Task: estimate the DFT-PBEsol result for CoPdNi4 (C2/m, #12) ([100] axis strained uniaxially by -1.5%).
Answer: lattice parameter a 10.63 Å, cell length b 2.546 Å, c-axis length 5.086 Å, D_calc 9.936 g/cc, average nearest-neighbor distance 2.451 Å and minimum distance from Pd to its nearest neighbors 2.537 Å

Task: estimate the DFT (r2SCAN) result for Nb2TiMo (P4/mmm).
Answer: D_calc 7.998 g/cc, average nearest-neighbor distance 2.787 Å, lattice parameter a 3.213 Å, c-axis length 6.627 Å and ⟨d⟩ from the Ti site to its 8 NNs 2.865 Å

Q: What does TM give for YbPo (Fm-3m, #225)?
A: The mean atomic volume is 32.0 A^3/atom.
Measurements on it find a volume of 35.00 Å³/atom (diffraction).

Q: What does hybrid DFT (HSE06) give for BaRu2SnO6 (P4/mmm, #123) (remark: doubtful: it includes the strain energy of another functional's geometry)?
A: The formation enthalpy is -1.35 eV atom⁻¹.

Q: What does DFT-PBEsol give for Pb3Hg2S4Te (R3m)?
A: The formation enthalpy is -0.32 eV atom⁻¹.

Q: What does DFT (r2SCAN) give for Sc5Ag4Cd (P4/mmm)?
A: The bulk elastic modulus is 85 GPa.

Q: What does DFT (r2SCAN) give for ZrCd2 (I41/amd, #141) ((001) biaxial strain, ε = -1.5%)?
A: The ε_zz (z normal to the (001) plane) is 2.106 %.

Task: estimate the WC result for Tl2CdPbS4 (I-42m, #121).
Answer: CBM effective mass 0.41 m₀

Q: What does r2SCAN+D3(BJ) give for ordered PtS1.6Se0.4 (P-3m1, #164) ([1-100] axis strained by +3%, remaining dimensions unchanged)?
A: The strain energy is 10.49 meV/atom and the uniaxial normal stress (compression negative) is 5.876 GPa.

Task: estimate the DFT (r2SCAN) result for Ag5GaAs (P4/mmm, #123).
Answer: power reflection coefficient at 589 nm 61.55 %, n(589 nm) 1.659 and 589 nm extinction coefficient 3.192

Task: estimate the LAK result for LuScSi (I4/mmm, #139) ((001) biaxial strain, ε = -1%).
Answer: N(E) within ~0.2 eV of E_F 0.939 states/eV per atom

Q: What does TM give for GePb5C5Sn (Pmm2, #25) (remark: doubtful: it includes the strain energy of another functional's geometry)?
A: The formation enthalpy is 1.19 eV atom⁻¹.

Task: estimate the HSEsol+SOC result for Cr4Al (I4/m, #87).
Answer: computed energy gap 0.00 eV

Q: What does r2SCAN+rVV10 give for AgInSnTe4 (I-4, #82)?
A: The CBM effective mass is 0.12 m₀.

Task: estimate the DFT (r2SCAN) result for ordered In0.4Ga0.6P (Imm2, #44) ((100) biaxial strain, ε = -1.6%).
Answer: mean atomic volume 21.8 A^3/atom

Task: estimate the r2SCAN+rVV10 result for CTi2 (P-3m1, #164) (same cell size and shape as CV2).
Answer: N(E) within ~0.2 eV of E_F 0.539 states/eV per atom and average Fermi velocity 3.211 10⁵ m/s

Q: What does r2SCAN+D3(BJ) give for ZrPt4Se8Te2 (P3m1)?
A: The stiffness matrix element C33 is 29.79 GPa, the stiffness matrix element C44 is 21.87 GPa and the ν (Hill average) is 0.234.

Q: What does SevenNet-0 (machine-learned potential) give for Pb2GeO4 (P21/c)?
A: The mean atomic volume is 16.9 A^3/atom.

Q: What does hybrid DFT (HSE06) give for 2H-gallium phosphide ([1-100]–[0001] shear strain: +4.5%)?
A: The computed direct gap E_g,dir is 2.094 eV, the harmonic mean of the directional hole effective masses is 0.288 m₀, the strain energy is 6.020 meV/atom and the shear stress σ_s is 2.105 GPa.
Experiment gives GaP (wurtzite, P63mc) a band gap of 2.13 eV (nanostructure, 4 K). Experiment gives unstrained GaP (F-43m) a hole mass of 0.6 m_e (weighted average).

Task: estimate the r2SCAN+rVV10 result for Na2AsGeH (P21/m, #11).
Answer: D_calc 3.290 g/cc, average nearest-neighbor distance 2.087 Å, lattice parameter a 5.819 Å, cell length b 3.750 Å, c-axis length 9.259 Å and β (conventional cell) 103.6 deg

Task: estimate the hybrid DFT (HSE06) result for Ba2IrO4 (I4/mmm).
Answer: N(E) within ~0.2 eV of E_F 0.350 states/eV per atom

Q: What does LAK give for Mo2CoB2 (Immm)?
A: The computed energy gap is 0.00 eV.

Task: estimate the MGGAC result for Cs4CrTe4 (I-42m, #121).
Answer: largest single-site spin moment (m_max) 2.628 μB

Task: estimate the DFT-PBEsol result for Yb2PdAuSb2 (P-4m2).
Answer: D_calc 10.38 g/cc, lattice parameter a 4.649 Å, c-axis length 6.613 Å and ⟨d⟩ from the Au site to its 8 NNs 2.878 Å